First-principles data

According to PET-OMat-S (machine-learned potential), ScZnAlO4 (scandium zinc aluminum oxide) (No. 160) (+0.75% (0001) biaxial strain) has a volume of 11.2 Å³/atom.

At the DFT-LDA level, cubic aluminium phosphide (-1.2% (110) biaxial strain) shows a lowest optical phonon at the zone centre (negative if imaginary) of 446.3 cm⁻¹.

At the r2SCANh level, ScInN2 (R-3m) (-2% biaxial strain in the (0001) plane) shows a calculated band gap of 2.84 eV.

At the rigid-ion Morse (force field) level, Ba3SrSn2O8 (barium strontium tin oxide) (No. 38) shows a shear modulus (Hill average) of 49.86 GPa, a Young's modulus (Hill average) of 128.6 GPa, a Poisson's ratio (Hill average) of 0.289, a longitudinal speed of sound in a polycrystal of 5.130 km/s, a transverse speed of sound in a polycrystal of 2.793 km/s and an elastic Debye temperature of 367.7 K.

According to GFN1-xTB (tight binding), rock-salt TiN (Fm-3m) (+1.5% uniaxial strain along [111]) (remark: without LO-TO splitting) has a highest zone-center phonon of 278 cm-1.

At the GGA-PBEsol level, a sheet of CuFeCl4 (+0.5% biaxial strain in its plane) shows a mean distance to the nearest neighbour of 2.376 Å, a height between the outermost atoms of 2.868 Å, a shortest distance from Fe to its first shell of neighbours of 2.397 Å and a longest distance from Fe to its first shell of neighbours of 2.431 Å.

At the DFT-LDA level, GeBiSbTe4 (R3m) (+2% biaxial strain in the (0001) plane) (remark: doubtful) shows a density of states within about 0.2 eV of the Fermi level of 0.261 states/eV per atom.

Experimentally, unstrained Ta2O5 (Pmmm) has a volume of 12.73 Å³/atom (diffraction). At the PET-OMat-S (machine-learned potential) level, tantala (No. 25) (+2% (001) biaxial strain) shows a volume of 13.2 Å³/atom.